## WS2 (tungsten disulfide), two-dimensional (2D) nanosheet, in-plane εxx = εyy = -1%
Stillinger-Weber (force field) results
strain energy per atom: 2.822 meV atom⁻¹
mean in-plane 2D stress (positive = tensile): -1.636 N/m

## LiMgPdSn-type CrFeCoGe, (001)-plane biaxial strain: +1.6%, cell clamped out of plane
SCAN+rVV10 results
remark: doubtful: the cells may be in different spin or electronic states, so their differences needn't come from the stated change
magnetization M: 0.64 μ_B/atom
measured: unstrained CrFeCoGe (F-43m): saturation moment per atom = 0.75 μB (polycrystal, 5 K, M(H) in a PPMS)

## K2ScTlF6 (space group R3, no. 146)
HSE06 results
calculated minimum vertical band gap: 5.811 eV

## MoCo7 (space group P-6m2, no. 187)
PET-OMat-S (machine-learned potential) results
elastic stiffness coefficient c44: 90.97 GPa
Poisson's ratio νH in the Hill approximation: 0.259
polycrystalline longitudinal sound velocity: 5.763 km/s
transverse wave speed cT in a polycrystalline solid: 3.288 km/s
Debye characteristic temperature from elastic data: 486.9 K

## ZrTi5Sn2O (space group Cm, no. 8)
r²SCAN results
density of states within about 0.2 eV of the Fermi energy: 0.840 states/eV per atom

## RbTaBr6 (space group R-3m, no. 166)
HSE06 results
calculated band gap: 2.92 eV

## ZrVS3Se (space group Pm, no. 6)
rVV10 results
remark: without LO-TO splitting
highest optical phonon frequency at Γ: 331 cm^-1

## Lu2PBi (space group P4/nmm)
PBEsol results
formation energy per atom: -0.81 eV/atom

## ordered Cd0.25Hg0.75Te (space group I-42m, no. 121), (100) in-plane biaxial strain of +1%
PBEsol results
V/N: 34.6 Å3/atom

## CoNiAl2 (space group Pmma, no. 51), (010) in-plane biaxial strain of +2%
MN15-L results
calculated band gap: 0.00 eV

## tetragonal TaRu, under an applied pressure of 4 GPa
MS-B86bl results
density of states within about 0.2 eV of the Fermi energy: 0.947 states/eV per atom
⟨vF⟩: 5.141 10⁵ m/s

## In2Al4N5P (space group P3m1)
r²SCAN results
density of states within about 0.4 eV of the Fermi energy: 0.043 states/eV per atom

## CaIn2I4 (space group C2/m)
LDA results
lowest q = 0 optical phonon frequency ν_opt (minus sign if imaginary): 29.52 cm^-1

## TiNi3Au2 (space group Cmmm)
HISS results
V/N: 13.3 Å3/atom

## COS (carbonyl sulfide) (space group R3m, no. 160)
LDA results
directionally averaged hole effective mass (harmonic mean): 3.018 m_0
G_VRH: 5.72 GPa
aggregate Young's modulus Y (VRH): 14.81 GPa
elastic stiffness coefficient c11: 16.66 GPa
elastic stiffness coefficient c12: 8.89 GPa

## BaScB2O6 (space group R-3, no. 148), +2% [1-100] uniaxial strain
r²SCAN results
cell length c: 16.72 Å
volumetric mass density: 3.776 g/cm^3
mean NN distance: 1.595 Å
shortest Ba–X distance (X in the first shell): 2.964 Å
maximum distance from Ba to its first-shell neighbors: 3.399 Å
avg. transverse strain εT: -0.720 %